Simulation summary

With PBE, we obtain for SnSi2Ge3 (space group No. 156) a density of states within about 0.2 eV of the Fermi energy of 0.048 states/eV per atom.
Calculations on Sr2MgMoO6 (strontium magnesium molybdate) (space group No. 87) (+1.2% strain applied along the [100] axis) with PBEsol yield a softest optical mode frequency at q = 0 (negative if unstable) of -44.20 1/cm.
Measurements on MnNiSb (F-43m) find a volume of 17.23 Å³/atom (diffraction). With PBE, we obtain for half-Heusler MnNiSb a V/N of 17 Å^3/atom.
With PBEsol+U, we obtain for Hf3ZrO8 (space group Amm2) a calculated band gap of 4.3 eV.
With PBEsol, we obtain for Li2HgGeO4 (space group No. 20) a formation energy of -1.6 eV per atom.
Calculations on Y3Ni2GeSi (space group No. 57) with PBE yield a maximum site-projected spin moment of 0.000 μ_B.
With r2SCAN, we obtain for Cd2PbO4 (space group No. 55) a V/N of 14 Å^3/atom.
In the lab, unstrained Cs2PtCl6 (Fm-3m) shows a density of 4.197 g/cm³. Calculations on vacancy-ordered double perovskite Cs2PtCl6 (space group Fm-3m) (+1.5% biaxial strain in the (001) plane) with PBEsol yield a calculated density of 4.151 g cm⁻³, a mean nearest-neighbour distance of 2.611 Å, a d_min(Cl–first shell) of 2.323 Å, a longest Cl bond length in the first coordination shell of 2.323 Å and an ε_⊥ (normal to the (001) plane) of -1.296 %.
Calculations on GeTiO4 (space group No. 187) with rigid-ion Morse (force field) yield a V/N of 22 Å^3/atom.
Calculations on In2PSb (space group R3m) with PET-MAD-S 1.6+D3(BJ) (machine-learned potential) yield a softest optical mode frequency at q = 0 (negative if unstable) of 28.80 1/cm.
Calculations on CoF (space group Fm-3m) (at 10 GPa) with vdW-DF-cx yield a net spin moment of 1.1 Bohr magnetons per atom.
Calculations on GaIn2BN4 (space group No. 156) with LDA yield a calculated band gap of 0.5 eV.
Calculations on Tl2ZnCrF7 (space group No. 46) with r2SCAN yield a maximum site-projected spin moment of 2.870 μ_B.
With MACE-MPA-0 (machine-learned potential), we obtain for NaBiSe2 (space group No. 166) a V/N of 28 Å^3/atom.
Experiment gives unstrained ZnO (wurtzite, P63mc) an electron mass of 0.27 m_e. With WC, we obtain for B1 zinc oxide (+1.6% (001) biaxial strain) a CBM effective mass of 0.18 m_e.
Calculations on a two-dimensional crystal of H2MnO2 (biaxially strained in plane by +1%) with HSE06 yield a maximum site-projected spin moment of 4.607 μ_B.
With PBEsol, we obtain for ZrSi2N4 (space group R3m) (+3.6% biaxial strain in the (0001) plane, other dimensions held) (remark: without LO-TO splitting) an ω_max(Γ) of 871 1/cm.
With PBE+U, we obtain for Sr2CaCr6O12 (space group P-6) a formation energy of -2.5 eV per atom.
With LDA, we obtain for Zn2SSe (space group P3m1) (+0.8% biaxial strain in the (0001) plane) a hole effective mass (harmonic mean over directions) of 0.330 m_e.
Calculations on SnSSe (space group No. 160) with optB88-vdW yield a V/N of 24 Å^3/atom.
With GW (G₀W₀@PBE), we obtain for AgLaO2 (space group No. 166) a calculated band gap of 2.8 eV.
Calculations on Ca3NAs (space group Pm-3m) with SevenNet-0 (machine-learned potential) yield a softest optical mode frequency at q = 0 (negative if unstable) of 78.92 1/cm.
With SCAN, we obtain for AgPbN (space group No. 186) a calculated band gap of 0.0 eV.
Measurements on Cu2ZnSnSe4 (I-4) find a formation enthalpy of -392 kJ/mol (calorimetry of direct synthesis from the elements). With PBE+D3(BJ), we obtain for kesterite-type CZTSe a formation energy of -0.3 eV per atom.